Calculated properties

## LiNO2 [Imm2]
PBEsol results
remark: doubtful: it includes the strain energy of another functional's geometry
formation energy: -1.0 eV per atom
measured: LiNO2 (phase not stated): formation enthalpy -372.4 kJ/mol (298 K)

## aluminum gallium oxide Al3GaO6 [#146]
PBE results
remark: doubtful: it includes the strain energy of another functional's geometry
formation energy: -2.7 eV per atom

## magnesium zinc aluminum oxide MgZnAl4O8 [#216]
PBEsol results
volume: 9 Å³ per atom

## In2AsSb [#115], Sn_As center, on 1 of 8 sublattice sites
r²SCAN results
lattice constant a: 4.497 Å
lattice constant c: 6.368 Å
mean distance from the doped site to its 4 nearest neighbours: 2.792 Å
change in volume per atom: 1.250 %

## CdZnSSe(11-20) surface [#156], 4.1 Å thick layer
PBE0@PBE results
calculated band gap: 4.2 eV
measured: Cd0.5Zn0.5S0.5Se0.5 (wurtzite, P63mc): band gap 2.45 eV (film, 300 K, optical transmission)

## WSSe [#164], two-dimensional (2D) nanosheet, number of layers: 2
vdW-DF-cx results
ionization energy: 4.6 eV

## IrCu2Al3 intermetallic [#65], (010) surface plane, 18.8 Å thick layer
r²SCAN results
work function: 4.8 eV

## cubic perovskite barium titanium oxide
PBEsol results
lattice constant a: 3.973 Å
density: 6.176 g/cm³
mean distance to the nearest neighbour: 2.151 Å
mean distance from Ti to its 6 nearest neighbours: 1.986 Å
measured: a = 3.98 Å (E2_1 (perovskite type)), density 6.02 g/cm³ (cubic)

## TiNbN2 [I41/amd], (001) surface, 6.5 Å film
LDA results
remark: doubtful: it includes the strain energy of another functional's geometry
surface energy: 1.9 J/m²

## cobalt nickel silicide CoNiSi2 [#31], (010) surface plane, 5.1 Å thick layer
PBEsol results
density of states within about 0.2 eV of the Fermi level: 0.905 states/eV per atom

## In2SeS [#164]
PBE+D3(BJ) results
volume: 28 Å³ per atom

## indium scandium nitride InScN2 [#8], V_Sc^0 center (site 2 of 3), 36 atoms per supercell
r²SCAN results
net spin moment of the cell: 3 μB
largest spin moment on one atom: 0.617 μB

## gallium aluminum phosphide Ga2AlP3 [#156], (11-20) surface plane, 3.9 Å thick layer
PBEsol results
electron affinity: 3.8 eV

## BaHfCCl [#160], Sr_Ba center, 25% Sr-doped
PBE results
density of states within about 0.4 eV of the Fermi level: 0.381 states/eV per atom

## tantalum mononitride (TaN) [#194], C_N center, on 1 of 18 sublattice sites
r²SCAN results
lattice constant a: 2.960 Å
lattice constant c: 5.621 Å
mean distance from the doped site to its 6 nearest neighbours: 2.198 Å
change in volume per atom: 0.179 %

## yttrium indium nitride YIn2N3 [#63]
PBE results
electron effective mass: 0.22 electron masses